Computed values

compound & space group & case & functional & remark & result & experimental value \\
\hline
HfZr2SnS8 & C2/m & - & GGA-PBE & - & density 4.229 g/cm3; average nearest-neighbor distance 2.571 angstrom; unit cell dimension a 12.77 angstrom; b 7.419 angstrom; unit-cell parameter c 7.422 angstrom; angle between the a and c axes of the conventional cell 124.7 ° & - \\
Ta5V2C6Si & R3m & - & PET-OMat-S (machine-learned potential) & - & lowest optical phonon frequency at Γ (imaginary shown as negative) 42.72 cm^-1 & - \\
HfZr2TiO8 & I-4 & +1.5% biaxial strain in the (110) plane & GGA-PBE & - & unit-cell parameter c 10.70 angstrom; density 6.553 g/cm3; average nearest-neighbor distance 1.977 angstrom; minimum first-shell distance around Ti 1.845 angstrom; distance from Ti to its farthest first-shell neighbor 1.887 angstrom; ε_zz (z normal to the (110) plane) -2.110 % & - \\
ZrMoCN & P-3m1 & -1.5% biaxial strain in the (0001) plane & PET-MAD-S 1.6 (machine-learned potential) & - & strain energy per atom 6.129 meV per atom; ⟨σ_∥⟩ (tension positive) -5.588 GPa & - \\
TaGe & F-43m & - & GGA-PBEsol & - & DOS within ~0.2 eV of E_F 0.818 states/eV per atom; average Fermi velocity 3.878 10⁵ m/s & - \\
BaFe2PbO6 & P4/mmm & - & MACE-MPA-0 (machine-learned potential) & - & atomic volume 13 Å³ per atom & - \\
WTiS2Te2 & P-6m2 & - & rVV10 & - & atomic volume 22 Å³ per atom & - \\
BC8 germanium & - & - & GGA-PBE & - & DOS within ~0.2 eV of E_F 0.197 states/eV per atom; shear modulus (VRH average) 37.37 GPa; modulus of elasticity (Hill average) 92.34 GPa; ΔE relative to the 2H diamond structure 119.3 meV per atom; Poisson's ratio (Voigt–Reuss–Hill average) 0.235; empirical Vickers hardness estimate 5.643 GPa & Ge (Fd-3m): shear modulus = 54.6 GPa, Young's modulus = 130 GPa, Poisson's ratio = 0.207 (isotropic average of measured elastic constants); Ge (diamond, Fd-3m): Vickers hardness = 780 kgf/mm² \\
In3AlN4 & C2/m & +2% uniaxial strain along [010] & GGA-PBE & - & calculated lowest direct band-gap energy E_dir 0.590 eV & - \\
InBN2 & P3m1 & - & GW (G₀W₀@LDA) & - & calculated lowest direct band-gap energy E_dir 1.612 eV & - \\
HfN (hafnium nitride) & Fm-3m & on the lattice of InN & GGA-PBEsol & - & average nearest-neighbor distance 2.320 angstrom; mean distance between the hafnium site and the 6 closest atoms 2.320 angstrom & - \\
Al2PSb & R3m & at 2 GPa & HSEsol & - & calculated band gap 1.1 eV & - \\
Sb2Te3 & - & sheet, +1.5% biaxial strain in its plane & HSE03 & - & electron affinity χ 4.4 eV & - \\
AuNi3 & Pm-3m & - & GGA-PBE & - & average Fermi velocity 2.174 10⁵ m/s; spin polarization near E_F -77.60 %; shear modulus (VRH average) 67.54 GPa; modulus of elasticity (Hill average) 179.8 GPa; elastic constant C11 232.6 GPa; elastic constant C12 149.7 GPa & - \\
HfNbAlC & P-6m2 & P-6m2 order with 33% unlike pairs & RPBE & - & DOS within ~0.4 eV of E_F 0.322 states/eV per atom & - \\
Cd3ZnS4 & P3m1 & -1.2% biaxial strain in the (0001) plane & HSE06@PBE & - & calculated lowest direct band-gap energy E_dir 2.321 eV & - \\
KCoNiIn9 & P-6m2 & +2.4% biaxial strain in the (10-10) plane, other dimensions held & GGA-PBEsol & doubtful: the k-mesh, or the interpolation on it, may be too coarse & DOS within ~0.4 eV of E_F 0.361 states/eV per atom & - \\
Mg2Zn4SSe5 & P3m1 & -0.8% biaxial strain in the (0001) plane & PW91 & - & strain energy per atom 1.162 meV per atom; ⟨σ_∥⟩ (tension positive) -0.866 GPa & - \\
AlGaF6 & R-3 & +0.75% biaxial strain in the (0001) plane & HSE06@PBE & - & calculated lowest direct band-gap energy E_dir 8.033 eV & - \\
CoSnSb2 & R3m & - & PET-OMat-S (machine-learned potential) & - & incompressibility 48 GPa & - \\
Zn2STe & P-4m2 & - & PW91 & - & lowest optical phonon frequency at Γ (imaginary shown as negative) 64.47 cm^-1 & - \\
orthorhombic iron disulfide & - & - & r²SCAN & - & Debye temperature Θ_D from the average sound velocity 723.4 K & FeS2 (phase not stated): Debye temperature = 630 K (calorimetric, Debye fit near T = 0.3 theta) \\
Hf3ZrO8 & Pmm2 & -0.5% uniaxial strain along [001] & LDA & - & electron effective mass 0.76 m₀ & - \\
Ti2CN & Cmmm & +4.5% shear strain between [100] and [010] & LAK & - & DOS within ~0.4 eV of E_F 0.292 states/eV per atom & - \\
Ta2N (ditantalum nitride) & P-31m & - & GGA-PBE & - & unit cell dimension a 5.316 angstrom; unit-cell parameter c 4.961 angstrom; density 15.43 g/cm3; average nearest-neighbor distance 2.157 angstrom; minimum first-shell distance around Ta 2.153 angstrom; distance from Ta to its farthest first-shell neighbor 2.172 angstrom & a = 5.285, c = 4.919 Å; Ta2N (hexagonal L'3, P63/mmc): density = 15.86 g/cm³ (X-ray density) \\
HgAs2O6 & P-31m & - & PET-OMat-S (machine-learned potential) & - & lowest optical phonon frequency at Γ (imaginary shown as negative) 95.01 cm^-1 & - \\
In4ScAlN6 & P3m1 & at 15 GPa & GGA-PBEsol & - & atomic volume 13 Å³ per atom & - \\
PFeNi2O6 & R3 & - & MACE-MPA-0 (machine-learned potential) & - & lowest optical phonon frequency at Γ (imaginary shown as negative) 168.8 cm^-1 & - \\
MnRh2Ti & Fm-3m & - & GGA-PBEsol & - & lowest optical phonon frequency at Γ (imaginary shown as negative) 188.3 cm^-1 & - \\
C5SiN8 & I-4 & - & GGA-PBE & doubtful: it includes the strain energy of another functional's geometry & enthalpy of formation 0.5 eV atom⁻¹ & - \\
ZrNiSi2 & Pmn2_1 & +1.5% uniaxial strain along [001] & GGA-PBE & - & unit cell dimension a 3.865 angstrom; b 5.691 angstrom; unit-cell parameter c 5.306 angstrom; density 5.865 g/cm3; average nearest-neighbor distance 2.463 angstrom; minimum first-shell distance around Ni 2.356 angstrom & - \\
Cr3Nb2WN6 & Cmmm & - & GGA-PBE & - & DOS within ~0.4 eV of E_F 0.510 states/eV per atom; spin polarization near E_F -0.33 %; maximum spin magnetic moment on a single atom 2.405 Bohr magnetons & - \\